Q: What does WC give for cubic K$_3$Sb?
A: The average volume per atom is 36.6 Å³ per atom.
In experiments on it, the volume is 38.29 Å³/atom (diffraction).

Q: What does PET-OMat-S (machine-learned potential) give for tetragonal perovskite PbTiO$_3$ (-2% biaxial strain in the (001) plane) (remark: doubtful: it relaxed to a cell whose proportions differ from the given one's by over 8%)?
A: The average volume per atom is 14.0 Å³ per atom.
When unstrained PbTiO3 (P4mm) is measured, the volume is 12.66 Å³/atom (90 K, diffraction).